{"compound": "La2AlSi2", "space_group": "Immm", "method": "HISS", "bulk modulus [GPa]": 78}
{"compound": "Mn3V2O8", "space_group": "P-1", "observed": "Mn3V2O8 (Cmce): ordered moment = 3.9 μB (for Mn, 3.04 K, neutron powder diffraction)", "method": "DFT (r2SCAN)", "hole mass (harmonic mean over directions) [m_e]": 1.828, "largest spin moment on one atom [μB]": 4.189}
{"compound": "MgCdCo2O4", "space_group": "R3m", "method": "DFT (r2SCAN)", "remark": "not the ground state", "density of states within about 0.2 eV of the Fermi level [states/eV per atom]": 0.253, "spin polarisation near the Fermi level [%]": -94.24, "largest spin moment on one atom [μB]": 2.523}
{"compound": "MgSiO3", "space_group": "R3c", "observed": "MgSiO3 (R-3): highest zone-centre phonon = 802 cm⁻¹ (powder, 293 K, Raman spectroscopy)", "method": "PET-OMat-S (machine-learned potential)", "remark": "without LO-TO splitting", "top optical phonon [cm⁻¹]": 813}
{"compound": "V3W2", "space_group": "Fmmm", "method": "DFT (r2SCAN)", "volume [Å³ per atom]": 14.2}
{"compound": "CsBrF2", "space_group": "R-3m", "method": "DFT (r2SCAN)", "mean electron mass [electron masses]": 1.27}
{"compound": "B1 cadmium(II) oxide", "observed": "volume = 12.95 Å³/atom (diffraction)", "method": "DFT (LDA)", "volume [Å³ per atom]": 12.7}
{"compound": "W2NiAl3", "space_group": "R-3m", "system": "-1.5% uniaxial strain along [0001]", "method": "DFT (r2SCAN)", "lowest optical phonon at the zone centre (negative if imaginary) [cm⁻¹]": 120.8}